Simulation summary

## Ni2AlSi2 in P-3m1
r²SCAN results
formation enthalpy: -0.4 eV atom⁻¹

## CaSr2Se3 in #164
r²SCAN results
formation enthalpy: -2.3 eV atom⁻¹

## Ga3NAs2 in #156, -1.2% equibiaxial strain in (10-10)
PBEsol results
remark: without LO-TO splitting
top zone-centre optical mode: 576 cm-1

## In4Se3S in #160, +1% equibiaxial strain in (0001)
r2SCAN+D3(BJ) results
cell parameter a: 4.025 Å
length of lattice vector c: 49.75 Å
ρ_calc: 5.197 g/cc
average nearest-neighbor distance: 2.623 Å
distance from sulfur to the closest atom in its first coordination shell: 2.561 Å
maximum first-shell S–neighbour separation r_max: 2.561 Å

## cadmium metastannate in #63
r2SCAN+rVV10 results
calculated bandgap: 1.4 eV
experiment: CdSnO3 (Pnma): band gap = 3.0 eV (powder)

## NiVBaAs2 in #119
PBEsol results
polycrystalline transverse sound velocity: 2.430 km/s
elastic-constant Debye temperature TD: 295.7 K

## K2Rb3CsAs2 in #156, under 3 GPa
r2SCAN+D3(BJ) results
calculated bandgap: 0.5 eV

## Au5IrCr2 in #139
r2SCAN+rVV10 results
magnetization M: 1.0 μB/atom

## AgCd2Nb in #123
HSE06 results
atomic volume: 19 Å^3/atom

## As2S2Se in #160
rev-vdW-DF2 results
frequency of the lowest Γ-point optical mode (negative values denote imaginary frequencies): 56.22 cm-1

## wurtzite magnesium telluride in #186, +0.75% equibiaxial strain in (0001)
PBEsol results
strain energy per atom: 0.666 meV per atom
direction-averaged in-plane stress σip (positive for tension): 0.436 GPa

## PdPtCa2 in #225
PET-OMat-S (machine-learned potential) results
formation enthalpy: -0.8 eV atom⁻¹

## Au2RbK2CsP2 in #6
PBEsol results
calculated minimum direct energy gap: 0.894 eV

## Zn4Cd3Te7 in #160
PBEsol results
frequency of the lowest Γ-point optical mode (negative values denote imaginary frequencies): 18.49 cm-1

## Cd4Mg2S5Se in #25
r2SCAN+SOC results
formation enthalpy: -1.0 eV atom⁻¹

## GaIn3TeSe2S in #6
PBEsol results
remark: doubtful: it relaxed to a cell whose proportions differ from the given one's by over 8%
static relative permittivity: 29

## TiZr2HfO8 in #35
PET-OMAD-S (machine-learned potential) results
K0: 209 GPa

## Al2Co3Nb in #123
SevenNet-0 (machine-learned potential) results
K0: 197 GPa

## NbAuLi in Cmme
SG4 results
electronic density of states near the Fermi level (within about 0.2 eV): 0.446 states/eV per atom

## TiYB4 in #71
SevenNet-0 (machine-learned potential) results
Voigt–Reuss–Hill shear modulus: 123.8 GPa
Young's modulus E in the Hill approximation: 303.6 GPa
Poisson's ratio (Voigt–Reuss–Hill average): 0.226
longitudinal wave speed cL in a polycrystal: 8.455 km/s
polycrystalline transverse sound velocity: 5.032 km/s
elastic-constant Debye temperature TD: 765.1 K

## Zn5BeS3Te3 in #156
vdW-DF3-opt1 results
atomic volume: 23 Å^3/atom

## YBiO4 in C2/c
PBEsol results
remark: without LO-TO splitting
top zone-centre optical mode: 615 cm-1

## hcp cobalt
PBEsol results
atomic volume: 10 Å^3/atom
experiment: volume = 11.07 Å³/atom (diffraction)

## In2Al2PAsSb2 in #8, uniaxial strain ε = -1.5% along [100]
r²SCAN results
atomic volume: 28 Å^3/atom

## TiSi3C4 in #156, under 7.5 GPa
mBEEF results
atomic volume: 11 Å^3/atom

## RbClF6 in #166
r²SCAN results
ρ_calc: 3.107 g/cc
average nearest-neighbor distance: 1.942 Å
length of lattice vector c: 7.416 Å
mean distance between the chlorine site and the 6 closest atoms: 1.795 Å

## Al3InSb2As2 in #8
r2SCANh results
calculated minimum direct energy gap: 0.804 eV

## Sc2Se3 in P-3m1
r2SCAN+D3(BJ) results
ρ_calc: 4.454 g/cc
average nearest-neighbor distance: 2.647 Å
cell parameter a: 3.857 Å
length of lattice vector c: 9.456 Å
mean radius of the first coordination shell around the selenium site: 2.722 Å
experiment: Sc2Se3 (Sc2S3 type, orthorhombic, Fddd): density = 4.55 g/cm³ (298 K)

## silicon-III, +1.5% equibiaxial strain in (110)
PBEsol results
atomic volume: 18 Å^3/atom
experiment: unstrained Si (Ia-3): volume = 18.26 Å³/atom (diffraction)

## TiNiCo5 in P4/mmm, on the lattice of TiNiPt5
optB86b-vdW+SOC results
remark: doubtful
electronic density of states near the Fermi level (within about 0.2 eV): 1.688 states/eV per atom
largest local magnetic moment (spin contribution): 1.658 μB
max. abs. orbital moment on a single atom: 0.123 μB

## AuBaSi2Ge in #107
r²SCAN results
ρ_calc: 7.151 g/cc
average nearest-neighbor distance: 2.720 Å
cell parameter a: 4.565 Å
length of lattice vector c: 10.32 Å
mean distance between the silicon site and the 4 closest atoms: 2.577 Å

## RhInF6 in #148
WC results
calculated bandgap: 1.5 eV